Computed values

Calculations on GdKS2 (space group R-3m, No. 166) with hybrid DFT (HSE06) yield a calculated minimum direct energy gap of 3.30 eV. When GdKS2 (R-3m) is measured, the band gap is 3.76 eV (doped, band edge in photoluminescence excitation).